{"formula": "zinc blende MgTe", "xc": "HSE06@PBE", "calculated widest band gap in the vicinity of the Fermi level [eV]": 3.082, "calculated highest occupied to lowest unoccupied eigenvalue gap [eV]": 3.082, "observed": "band gap = 3.5 eV (quoted in the Experimental column of Table 1)"}
{"formula": "TiWTa4Al18", "sg": "Cmmm, no. 65", "case": "neutral Vac_Ta (site 2 of 2), vs. pure elements, 48 atoms/cell", "xc": "PBEsol", "ΔE_f [eV]": 1.67}
{"formula": "Sn2Se3S", "case": "vanadium atom occupying a Sn lattice site (next to 6 Se) in a sheet, 1 of 12 replaced", "xc": "PBE", "remark": "doubtful", "M_tot per cell [Bohr magnetons]": 1}
{"formula": "InN", "case": "(11-20) film, about 7 Å thick, with Al for the outermost In", "xc": "PBEsol", "conduction band minimum below the vacuum level [eV]": 4.38}
{"formula": "(110)-oriented Ta2NbC2Si surface", "sg": "I4mm, no. 107", "case": "4.4 Å thick layer", "xc": "r2SCAN+rVV10", "remark": "doubtful: it includes the strain energy of another functional's geometry", "surface energy σ [J/m^2]": 2.06}
{"formula": "ReWS4", "sg": "Pm, no. 6", "case": "freestanding sheet, layer number N = 1", "xc": "LDA (VWN)", "N(E) within ~0.2 eV of E_F [states/eV per atom]": 0.491}
{"formula": "InGa3AlAs5", "sg": "Cm, no. 8", "case": "neutral Al_Ga (site 2 of 3), vs. pure elements, 30 atoms/cell", "xc": "PBE", "remark": "doubtful", "ΔE_f [eV]": -0.26}
{"formula": "CuScSe2", "sg": "I-42d, no. 122", "xc": "rev-vdW-DF2", "remark": "doubtful: it includes the strain energy of another functional's geometry", "formation energy per atom [eV atom⁻¹]": -0.94}